La2Sc3O7 (C2/m, monoclinic) by r²SCAN => modulus of rigidity 90 GPa, Young's modulus E 228 GPa
LuScBr4Cl2 (C2/m, monoclinic) by r²SCAN+rVV10 => modulus of rigidity 11 GPa, Young's modulus E 29 GPa
MgGaAlSiN4 (Pc, monoclinic) by r²SCAN+rVV10 => modulus of rigidity 117 GPa, Young's modulus E 293 GPa
VMo (Fd-3m) by r²SCAN => modulus of rigidity 64 GPa, Young's modulus E 176 GPa
MgB2C2 (Pnnm, orthorhombic) by r²SCAN => modulus of rigidity 127 GPa, Young's modulus E 296 GPa
α-Y2Si2O7 by r²SCAN => modulus of rigidity 56 GPa, Young's modulus E 148 GPa; vs lab value: Y2Si2O7 (C2/m): shear modulus = 65 GPa; Y2Si2O7 (beta (type C), C2/m): Young's modulus = 188 GPa (ceramic, 300 K, nanoindentation)
La2Ta3O8S2 (Pnnm, orthorhombic) by r²SCAN => modulus of rigidity 70 GPa, Young's modulus E 182 GPa
Li2Cu5S5 (C2, monoclinic) by r²SCAN => modulus of rigidity 35 GPa, Young's modulus E 92 GPa